Computed values

According to rev-vdW-DF2, Au2ZnSiTe4 (No. 121) has a volume of 30.5 Å³/atom.
According to r2SCAN meta-GGA, MoIr3 (P63/mmc) (-0.75% biaxial strain in the (0001) plane) has a volume of 14.2 Å³/atom. When unstrained MoIr3 (P63/mmc) is measured, the volume is 14.29 Å³/atom (diffraction).
According to r²SCAN+rVV10, Sb2S2Se (No. 166) (at 3 GPa) has a volume of 23.7 Å³/atom.
According to r2SCAN meta-GGA, La3Zn3Si2Ge (No. 155) has a volume of 22.8 Å³/atom.
At the DFT (PBEsol) level, BaSrTlTaO6 (No. 216) shows a volume of 14.5 Å³/atom.
According to HSE06 hybrid DFT, Hf2Nb2CN2 (Imm2) has a volume of 12.7 Å³/atom.
At the DFT-LDA level, PdAl2 (No. 225) shows a volume of 16.6 Å³/atom.
At the DFT (PBEsol) level, Ba2AgP (No. 160) shows a volume of 36.5 Å³/atom.